[PBE0@PBE] Zn2PBr, nanosheet: theoretical lowest direct bandgap = 2.018 eV
[PW91] Pt2NiCu9 [P4/mmm, no. 123] (remark: doubtful): DOS within ~0.4 eV of EF = 0.471 states/eV per atom
[LDA] Zr3O [R-3c] (remark: doubtful: it includes the strain energy of another functional's geometry): enthalpy of formation = -1.62 eV atom⁻¹
[LDA] TaNbC2 [P-6, no. 174], (0001) in-plane biaxial strain of +1.5%: atomic volume = 12.0 Å3/atom
[PBEsol] MgZnSi2N4 [P21, no. 4], uniaxial strain ∥ [100]: -0.8%: largest Mg–ligand distance in the first coordination shell = 2.109 Å, mean lateral strain ε_lat = 0.203 %
[PBE] Hf5Ge3 [P63/mcm, no. 193], (10-10) in-plane biaxial strain of -1%: atomic volume = 19.0 Å3/atom
[PBEsol] InSb5Al2N8 [I-4m2, no. 119], same cell size and shape as InGa5Al2N8: DOS within ~0.4 eV of EF = 0.289 states/eV per atom
[r2SCAN] HfNb2TiO8 [Cmm2] (remark: doubtful): DOS within ~0.4 eV of EF = 0.366 states/eV per atom, spin polarization around the Fermi energy = 81.52 %
[PBEsol] InBSb2 [P-4m2, no. 115], (100) in-plane biaxial strain of +1%: atomic volume = 25.6 Å3/atom
[PBEsol] GeSi2N4 [P21/m], -3.6% biaxial strain in the (001) plane: length of lattice vector a = 7.486 Å, lattice constant b = 2.869 Å, unit-cell edge length c = 7.911 Å, ρ_calc = 4.100 g/cc, mean nearest-neighbor separation = 1.733 Å, d_min(Si–first shell) = 1.716 Å
[PET-OMat-S (machine-learned potential)] Ba2Ge2Se3Te3 [Cm, no. 8]: atomic volume = 35.2 Å3/atom
[PET-OMat-S+D3(BJ) (machine-learned potential)] wurtzite cadmium telluride: atomic volume = 34.7 Å3/atom [observed: CdTe (F-43m): volume = 34.01 Å³/atom (diffraction)]
[SevenNet-l3i5 (machine-learned potential)] Hf2Zr2TiO10 [R-3m, no. 166]: atomic volume = 10.8 Å3/atom
[PBEsol] Pb2SSe [P4/mmm]: atomic volume = 27.1 Å3/atom
[GFN1-xTB (tight binding)] Ti4NbN5 [R-3m, no. 166]: atomic volume = 8.6 Å3/atom
[LDA] ScY2AlO6 [R3, no. 146] (remark: doubtful): CBM effective mass = 1.68 mₑ